{"compound": "monoclinic AlGa3O6", "space_group": "Cm", "system": "ε_biax = -0.75% in the (001) plane", "method": "DFT (PBEsol)", "volume [Å³ per atom]": 10.1}
{"compound": "dyscrasite (Ag3Sb)", "space_group": "Pmm2", "system": "uniaxially strained by +1.6% along [100]", "measured": "unstrained Ag3Sb (Pmm2): volume 18.69 Å³/atom (diffraction)", "method": "DFT (r2SCAN)", "volume [Å³ per atom]": 19.7}
{"compound": "SrNi4Ga8", "space_group": "I4/mmm", "method": "DFT (PBE)", "volume [Å³ per atom]": 15.1}
{"compound": "trigonal Hg2Zn2S3Se", "space_group": "P3m1", "system": "ε_biax = +2.4% in the (11-20) plane", "method": "PET-OMat-S (machine-learned potential)", "volume [Å³ per atom]": 24.9}
{"compound": "trigonal cadmium metaarsenate", "space_group": "P-31m", "measured": "volume 10.91 Å³/atom (293 K, diffraction)", "method": "PET-OMat-S (machine-learned potential)", "volume [Å³ per atom]": 11.6}
{"compound": "rhombohedral CoNi4Si10", "space_group": "R-3m", "system": "uniaxially strained by +0.75% along [0001]", "method": "DFT (PBE)", "volume [Å³ per atom]": 13.3}
{"compound": "rhombohedral antimony", "system": "pressure: 1.5 GPa", "measured": "Sb (R-3m) at ambient pressure: volume 30.21 Å³/atom (299 K, diffraction)", "method": "DFT (PBEsol)", "volume [Å³ per atom]": 28.9}
{"compound": "orthorhombic Sr2Hf2SiCl5", "space_group": "Immm", "method": "PET-OMAD-S (machine-learned potential)", "volume [Å³ per atom]": 23.6}
{"compound": "rhombohedral Cd5Hg3S7Se", "space_group": "R3m", "system": "uniaxially strained by +1.5% along [0001]", "method": "DFT (PBE)", "volume [Å³ per atom]": 27.1}
{"compound": "orthorhombic TaNbO5", "space_group": "Pmn21", "system": "ε_biax = +1.5% in the (001) plane", "method": "DFT (LDA)", "volume [Å³ per atom]": 13.8}
{"compound": "hexagonal TaAl", "space_group": "P-6m2", "method": "EAM (force field)", "remark": "doubtful: it relaxed to a cell whose proportions differ from the given one's by over 8%", "volume [Å³ per atom]": 17.6}
{"compound": "Li2TaNbO6", "space_group": "C2", "system": "+1% biaxial strain in the (100) plane", "method": "DFT (PBEsol)", "volume [Å³ per atom]": 12.1}
{"compound": "rhombohedral bismuth telluride", "space_group": "R-3m", "measured": "volume 33.95 Å³/atom (diffraction)", "method": "DFT (LDA)", "volume [Å³ per atom]": 33.1}
{"compound": "rock-salt CsF", "space_group": "Fm-3m", "measured": "volume 27.11 Å³/atom (diffraction)", "method": "AM05", "volume [Å³ per atom]": 27.6}
{"compound": "rhombohedral MnAl2B6", "space_group": "R-3m", "method": "MACE-MPA-0 (machine-learned potential)", "volume [Å³ per atom]": 8.1}
{"compound": "rhombohedral Al4NP2As", "space_group": "R3m", "method": "PET-MAD-S 1.6 (machine-learned potential)", "volume [Å³ per atom]": 18.4}